Calculated properties

When SrPdF6 (R-3m) is calculated with DFT-PBEsol (remark: without LO-TO splitting), the maximum zone-center phonon frequency (no LO-TO splitting) is 578 cm⁻¹.
When a neutral Y vacancy (next to 6 Ga, 1 Pd and 7 Pt) in Y2Pt3PdGa2 (P3m1) (32-atom cell) is calculated with DFT-r2SCAN, the average outward relaxation of the first-neighbor shell around the defect is -0.054 Å and the largest displacement magnitude among host-lattice atoms is 0.437 Å.
When the (010) surface of TiV4Cr (C2/m) (4.1 Å film) is calculated with DFT-PBEsol, the WF is 4.54 eV.
When Cd4HgTe5 (I-4m2) is calculated with DFT-HSE06, the calculated Eg^dir is 1.125 eV. Experimentally, Cd4HgTe5 (alloy, F-43m) has a band gap of 1.05 eV (300 K, optical transmission).
We ran DD-PBE0 on Cs2HgI4 (P21) and found that its calculated largest Eg near the Fermi energy is 3.881 eV and its calculated highest occupied to lowest unoccupied eigenvalue gap is 3.881 eV.
We ran DFT-HSE06 on Pb2Cd2SnSe5(11-20) surface (R-3m) (film thickness 4.2 Å) and found that its calculated band-gap energy is 2.13 eV.
When Nb substituting for Ta in TaWMoCo9 (R3m) (1 in 4) is calculated with DFT-r2SCAN, the substitution energy E_sub is 0.25 eV.
We ran HSE12 on the (010) surface of Zn5S2SeTe2 (Cm) (8.1 Å film) and found that its calculated Eg^dir is 3.343 eV.
We ran DFT-HSE06 on D1a MoNi4(101) surface (film thickness 11.9 Å) and found that its WF is 4.66 eV.
We ran PET-OMat-S (machine-learned potential) on Ti6O11Cl (Cm) (far pair) (remark: doubtful: the cell, or its vacuum, may be too small for this result) and found that its energy of the pair relative to the two isolated defects is 1.494 eV.
When Co substituting for Ru in Ru2Al3 (I4/mmm) (1 of 10 replaced) is calculated with DFT-HSE06, the N(E) within ~0.4 eV of EF is 0.187 states/eV per atom.
When a neutral Nb vacancy in Ti2NbZn (P4/mmm) (32-atom cell) is calculated with N12, the N(E) within ~0.4 eV of EF is 1.182 states/eV per atom.
When a (010) surface slab of FrLi2As (approximately 14 Å thick, indexed in the ordered unit cell, with Ag on the outermost Li sites) is calculated with DFT-HSE06, the ionization potential (IP) is 3.23 eV.
We ran GAM on VZn2CdGa3 (C2/m) and found that its volume per atom is 17.6 Å3/atom.
We ran DFT (LDA) on Se substituting for Br (next to 3 Pb) in a sheet of CaPb2Br6 (1 of 18 replaced) and found that its ionization potential (IP) is 6.62 eV.
When TiNb2Ru6Al3(001) surface (Immm) (film thickness 12.9 Å) is calculated with DFT-HSE06, the N(E) within ~0.2 eV of EF is 0.241 states/eV per atom.